- orthorhombic MnCu5 (Cmmm): HSEsol near-Fermi-level density of states (DOS, window half-width ≈ 0.2 eV) 0.264 states/eV per atom, spin polarization P close to the Fermi level -5.81 %, maximum local spin moment 4.309 μ_B
- orthorhombic Y2MnV3Al4C2 (Fmmm): r²SCAN (remark: not the ground state) crystal density 4.582 g/cc, average distance from each atom to its closest neighbor 2.331 angstrom, a-axis lattice constant 8.065 angstrom, b-axis length 8.086 angstrom, cell parameter along the c axis 11.50 angstrom, average distance from the V site to its 2 nearest neighbors 2.026 angstrom
- Ba2NbO4 (I4/mmm): MACE-MPA-0 (machine-learned potential) (remark: without LO-TO splitting) highest phonon wavenumber at q = 0 (without LO–TO splitting) 472 cm-1
- orthorhombic Ta4Nb4MnFe (Cmmm), uniaxial strain ∥ [010]: +0.8%: PBEsol near-Fermi-level density of states (DOS, window half-width ≈ 0.2 eV) 0.766 states/eV per atom, longitudinal stress in uniaxial tension (+) or compression (−) 2.088 GPa
- Cd3In (Pm-3m): HSEsol calculated band gap E_g 0.00 eV
- trigonal InGaAlAs3 (P3m1), uniaxial strain ∥ [0001]: +1.5%: PBEsol strain energy per atom 1.937 meV atom⁻¹, longitudinal stress in uniaxial tension (+) or compression (−) 1.710 GPa
- tetragonal Hf3TaN4 (P4/mmm): MACE-MPA-0 (machine-learned potential) ΔE_f -1.60 eV per atom
- rhombohedral In2C3N6 (R-3c): PBEsol maximum phonon frequency at Γ (simulation cell) 2222 cm-1
- rhombohedral ordered AlP0.6As0.2Sb0.2 (R3m): PET-MAD-S 1.6 (machine-learned potential) ΔE_f -0.57 eV per atom
- NaInH4 (Cmcm): HSE06+BSE ground-state direct-exciton binding energy 1.006 eV, energy of the first bright exciton 4.589 eV, refractive index at 589 nm including excitonic effects 2.026
- rhombohedral Au2CuSn (R3m), under biaxial strain of -1% in the (10-10) plane: PBEsol (remark: doubtful) strain energy per atom 1.189 meV atom⁻¹
- indium nitride, shear strain of +4.5% between the [1-100] and [0001] directions: GFN1-xTB (tight binding) (remark: without LO-TO splitting) highest phonon wavenumber at q = 0 (without LO–TO splitting) 432 cm-1 [experimental value: InN (F-43m): highest zone-centre phonon 457 cm⁻¹ (film, Raman scattering)]
- Cu2MnZrSe4 (Amm2), on the lattice of Cu2MnZrS4: PBEsol maximum phonon frequency at Γ (simulation cell) 323.3 cm-1, maximum local spin moment 3.654 μ_B
- tetragonal ordered Ba0.25Sr0.75NiSi (I4mm), under 3 GPa: PBEsol V/N 19.9 A^3/atom
- monoclinic ordered In0.8Al0.2As0.4Sb0.6 (Cm): PBEsol Voigt–Reuss–Hill shear modulus 24.11 GPa, Young's modulus (Voigt–Reuss–Hill average) 62.18 GPa, maximum phonon frequency at Γ (simulation cell) 302.3 cm-1, Hill-averaged Poisson ratio 0.289, hardness (Vickers, empirical estimate) 3.641 GPa, aggregate compressional wave velocity V_P 3.875 km/s
- monoclinic CsTlTeSe4 (Cm): r²SCAN crystal density 5.468 g/cc, average distance from each atom to its closest neighbor 2.736 angstrom, a-axis lattice constant 11.21 angstrom, b-axis length 9.037 angstrom, cell parameter along the c axis 5.213 angstrom, conventional-cell β 116.1 deg
- CuSeO3 (P-1), at 2 GPa: PBEsol+SOC (remark: not the ground state) magnetic moment per atom 0.20 μB per atom [experimental value: CuSeO3 (Pnma) at ambient pressure: saturation moment per atom 0.16 μB (powder, SQUID magnetometry in 1 T)]
- trigonal SrAl2C2 (P-3m1): r²SCAN electron band mass 0.36 m_e
- 4H-Ag (P63/mmc), -1% biaxial strain in the (0001) plane: TPSS calculated band gap E_g 0.00 eV [experimental value: unstrained Ag (phase not stated): band gap 0 eV (a metal, no gap)]
- InGaN2 (P3m1), at 6 GPa: HSE06 calculated direct gap E_g,dir 1.619 eV [experimental value: In0.5Ga0.5N (alloy, wurtzite, P63mc): band gap 1.75 eV (film, 295 K, optical absorption)]
- monoclinic SrMg3SnN4 (Cm), under biaxial strain of +1.5% in the (001) plane: SevenNet-0 (machine-learned potential) strain energy per atom 2.972 meV atom⁻¹, mean in-plane stress σ_∥ (positive = tensile) 2.090 GPa
- monoclinic KLa2NbO6 (C2/m), under biaxial strain of +2% in the (001) plane, other dimensions fixed: HSEsol calculated direct gap E_g,dir 5.264 eV, strain energy per atom 9.407 meV atom⁻¹, mean in-plane stress σ_∥ (positive = tensile) 4.621 GPa
- BaTeF6 (C2/m): rev-vdW-DF2 ΔE_f -2.65 eV per atom
- orthorhombic ordered Mg0.75Zn0.25Se (Amm2): HSE12s (remark: doubtful: it includes the strain energy of another functional's geometry) energy of mixing ΔE_mix (reference states: MgSe and ZnSe, both in space group P42/mnm) 6.974 meV atom⁻¹
- monoclinic TaAu5 (C2/m): optB86b-vdW calculated band gap E_g 0.00 eV
- tetragonal Ag2HgZrTe4 (I-42m): r²SCAN harmonic mean of the directional hole effective masses 0.726 m_e
- orthorhombic Ti6Mn3Al2Tl (Cmmm): HSE06 near-Fermi-level density of states (DOS, window half-width ≈ 0.4 eV) 0.319 states/eV per atom
- PtAu (Pmma): N12 (remark: without LO-TO splitting) highest phonon wavenumber at q = 0 (without LO–TO splitting) 165 cm-1
- CrP (I41md), on the lattice of VP: PBEsol (remark: without LO-TO splitting) highest phonon wavenumber at q = 0 (without LO–TO splitting) 397 cm-1
- orthorhombic Mg2LaYZn4In2 (C222): r2SCAN+SOC ΔE_f -0.40 eV per atom
- orthorhombic ZnLiVO4 (Cmcm), under 5 GPa: PBEsol (remark: without LO-TO splitting) highest phonon wavenumber at q = 0 (without LO–TO splitting) 896 cm-1
- tetragonal Al4AsS3 (I4/mmm), [001] axis strained by +3.6%, remaining dimensions unchanged: HSE06 (remark: without LO-TO splitting) highest phonon wavenumber at q = 0 (without LO–TO splitting) 291 cm-1